DFT results

compound & space group & case & measured & functional & remark & CBM depth below vacuum [eV] \\
\hline
InGaMgO4 & R3m & (11-20)-oriented surface, 8.4 Å thick film & - & PBEsol & - & 4.20 \\
TiWO5 & Pmn2_1 & (100)-oriented surface, 9.5 Å thick film & - & PBE & - & 5.36 \\
BaSnS2 & - & (010) film, about 12 Å thick & - & PBEsol & - & 2.04 \\
GaAlN2 & R-3m & (11-20) surface, 5.9 Å film & - & PBEsol & - & 4.62 \\
wurtzite AlN & P6_3mc & (10-10)-oriented surface, 8.1 Å thick film & AlN (wurtzite, P63mc): electron affinity = 1.9 eV (298 K) & HSEsol & - & 2.84 \\
CsCl-type CsI & Pm-3m & (110) surface, 6.6 Å film & CsI (Pm-3m): electron affinity = 0.1 eV & revPBE+D3 & - & 1.43 \\
InGaAsSb & R3m & (11-20)-oriented surface, 8.8 Å thick film & - & LAK & - & 3.80 \\
BN & F-43m & (110)-oriented surface, 10.2 Å thick film & BN (cubic, F-43m): electron affinity = -0.3 eV & rSCAN & - & 3.88 \\
wurtzite GaN & - & (10-10)-oriented surface, 8.3 Å thick film & electron affinity = 4.06 eV ((10-10) face, scanning tunnelling spectroscopy in vacuum) & PBE0@PBE & - & 3.35 \\
Pb3SSe2 & Immm & (001)-oriented surface, 19.2 Å thick film & - & PBEsol & - & 4.34 \\
ZrO2 & Pca21 & (100) surface, 5.3 Å film & ZrO2 (phase not stated): electron affinity = 2.5 eV & PBEsol & - & 3.63 \\
SiO2 & I-4 & (110)-oriented surface, 18.8 Å thick film & SiO2 (phase not stated): electron affinity = 0.9 eV & PBEsol & - & 4.33 \\
Ga5P3As2 & R3m & (11-20)-oriented surface, 5.9 Å thick film & - & LDA & - & 5.10 \\
B3 BeS & - & (110)-oriented surface, 15.5 Å thick film & - & HSE06@PBE & - & 3.29 \\
LaScTe3 & P3m1 & nanosheet, 1 monolayer & - & PBE+D3(BJ) & doubtful & 4.16 \\
MnSnCl6 & R3 & nanosheet, 2-layer-thick film & - & PBE & doubtful: the reference from which the result counts may be unsound & 5.02 \\
CdPbSTe & R3m & (11-20)-oriented surface, 8.4 Å thick film & - & PBEsol & - & 3.71 \\
HfTiSe4 & C2/m & nanosheet, 1 monolayer & - & r²SCAN & - & 5.39 \\
NbWReS6 & Cm & nanosheet, 1 monolayer & - & rev-vdW-DF2 & - & 4.52 \\
GaInAsBi & P3m1 & (11-20)-oriented surface, 4.3 Å thick film & - & r²SCAN & - & 3.49 \\
Si2AsP & - & neutral P on the As site (site 2 of 3) in a sheet, 36-atom host supercell & - & PBE & doubtful & 3.93 \\
Pb3SnO4 & Pm & nanosheet, 2-layer-thick film & - & HSE06@PBE & doubtful & 3.16 \\
In2PAs & R3m & (11-20) surface, 6.4 Å film & - & PBE+D4 & - & 4.37 \\
hexagonal ZnTe & P6_3mc & (11-20)-oriented surface, 8.5 Å thick film & ZnTe (zincblende, F-43m): electron affinity = 3.53 eV & PBE+D3(BJ) & - & 2.77 \\
SiTe2 & I-42d & (110)-oriented surface, 15.5 Å thick film & - & PBEsol & - & 4.53 \\
SrCuSb & P6_3/mmc & (11-20)-oriented surface, 8.9 Å thick film & - & PBE & - & 2.85 \\
Ga2In3As5 & R3m & (11-20)-oriented surface, 6.3 Å thick film & - & PBEsol & - & 4.64 \\
zinc-blende CdO & - & (110)-oriented surface, 9.0 Å thick film & - & PBEsol & - & 5.23 \\
CdBiO2Cl & P2_1/m & nanosheet, 1 monolayer & - & PBE+D3(BJ) & - & 3.72 \\
As2SSe2 & - & nanosheet & - & AM05 & doubtful & 4.23 \\
CuSbS2 & Pnma & (100)-oriented surface, 12.0 Å thick film & CuSbS2 (Pnma): electron affinity = 3.43 eV (XPS) & PBEsol & - & 4.85 \\
wurtzite InN & P63mc & (11-20) surface, 7.1 Å film & InN (P63mc): electron affinity = 5.8 eV (approximate value) & MS2 & - & 4.83 \\